Computed values

SevenNet-l3i5 (machine-learned potential) predicts that LiCu$_3$Al$_4$O$_8$ [No. 5] has a bulk modulus B of 89 GPa.
MACE-MPA-0 (machine-learned potential) predicts that Pt$_2$Co$_{21}$B$_6$ [No. 225] has a bulk modulus B of 244 GPa.
MACE-MPA-0 (machine-learned potential) gives CdBi$_2$O$_6$ [No. 136] a bulk modulus B of 106 GPa.
PET-OMat-S (machine-learned potential) gives ordered Ta$_{0.75}$Nb$_{0.25}$P [No. 25] a bulk modulus B of 196 GPa.
PET-OMAD-S (machine-learned potential) gives B1 vanadium(IV) carbide a bulk modulus B of 284 GPa.
MACE-MPA-0 (machine-learned potential) predicts that ZrGe$_2$WO$_8$ [No. 35] has a bulk modulus B of 180 GPa.
PET-OMat-S (machine-learned potential) gives CdZn4S5 [R3m] a bulk modulus B of 65 GPa.
GGA-PBE gives Mn$_6$Ga$_2$CN [No. 123] a bulk modulus B of 220 GPa.
MACE-MPA-0 (machine-learned potential) gives HfZrTiSe$_6$ [No. 156] a bulk modulus B of 85 GPa.
EAM (force field) gives PdPt$_2$Ni$_9$ [No. 65] a bulk modulus B of 199 GPa.
PET-OMat-S (machine-learned potential) predicts that Al$_2$NP [No. 160] has a bulk modulus B of 110 GPa.
PET-MAD-S 1.6 (machine-learned potential) predicts that simple cubic elemental antimony has a bulk modulus B of 53 GPa. Experimentally, Sb (R-3m) has a bulk modulus of 38.3 GPa (298 K, isothermal).
PET-OMat-S (machine-learned potential) gives SmLaCrGa$_6$ [No. 216] a bulk modulus B of 69 GPa.
GGA-PBE gives niobium monophosphide (NbP) [No. 187] a bulk modulus B of 186 GPa. In experiments on NbP (I41md), the bulk modulus is 207 GPa (synchrotron XRD in a diamond anvil cell).
GGA-PBEsol predicts that rock-salt InN [Fm-3m] has a bulk modulus B of 179 GPa. Experiment gives InN (Fm-3m) a bulk modulus of 170 GPa.
DFT-LDA gives cubic perovskite magnesium metastannate a bulk modulus B of 179 GPa.
PET-MAD-S 1.6 (machine-learned potential) predicts that NbMo [No. 221] has a bulk modulus B of 151 GPa.
GGA-PBE predicts that zinc-blende aluminum monophosphide [No. 216] (cell parameters taken from GaP) has a bulk modulus B of 80 GPa. When unstrained AlP (F-43m) is measured, the bulk modulus is 95 GPa.
EAM (force field) predicts that Co$_{10}$Pt$_5$Ni [No. 6] has a bulk modulus B of 215 GPa.
r²SCAN predicts that ZnIr [Pm-3m] has a bulk modulus B of 224 GPa.
PET-MAD-S 1.6 (machine-learned potential) gives Cs3IBr2 [P-6m2] a bulk modulus B of 10 GPa.
PET-OMat-S+D3(BJ) (machine-learned potential) predicts that Al2PAs [R3m] (on the lattice of Ga2PAs) has a bulk modulus B of 80 GPa.
PET-OMat-S (machine-learned potential) gives TiTaSiGe [No. 47] a bulk modulus B of 145 GPa.
PET-OMat-S (machine-learned potential) predicts that Co3Ni2Si10 [R-3m] has a bulk modulus B of 157 GPa.